Computed values

At the r2SCAN level, Pd3Ga5Si (space group Imm2, #44) shows a share of sunlight that a flat surface absorbs of 26 %, a plasmonic quality −ε1/ε2 at 633 nm of 1.01, a reflectance at 633 nm of 69 %, a transmittance of daylight through a film 10 nm thick of 34 %, a contrast of the reflectance between polarisations at 633 nm of 5 points and a mean ε2 of the transitions between bands from 800 to 2500 nm of 48.1.

According to r2SCAN+D4, IBr (space group Cmcm, #63) has a density of 4.52 g/cm³ and an energy above competing phases of -20 meV/atom. As measured, IBr (Cmc21) has a density of 4.4157 g/cm³ (273 K).

At the HSE06 level, Sr3PbS4 (space group Pm-3m) shows a net moment of 0.00 μB per atom.

According to r2SCAN+rVV10, InBr3 (space group R-3c, #167) has a volume of 28.9 Å³ per atom. In the lab, InBr3 (C2/m) shows a volume of 30.33 Å³/atom (diffraction).

At the r2SCAN+rVV10 level, KBaP (space group P63/mmc, #194) shows a Fröhlich coupling α of the electrons of 1.32, a binding of the electrons' large polaron of 35.6 meV, a Fröhlich coupling α of the holes of 1.23, a binding of the holes' large polaron of 33.3 meV, a mean energy of the longitudinal polar phonons of 26 meV and a static permittivity behind the polarons of 20.8.

At the HSE06 level, Sn3O4 (space group C2/m) shows a calculated least direct gap of 2.57 eV.

According to anisotropic Eliashberg theory in PBEsol, AcTc2Ru2Ge2 (space group Cmmm, #65) has a superconducting temperature by anisotropic Eliashberg theory of 0.0 K.

According to r2SCAN+rVV10, RbSnBi (space group P-6m2, #187) has a volume of 40.0 Å³ per atom.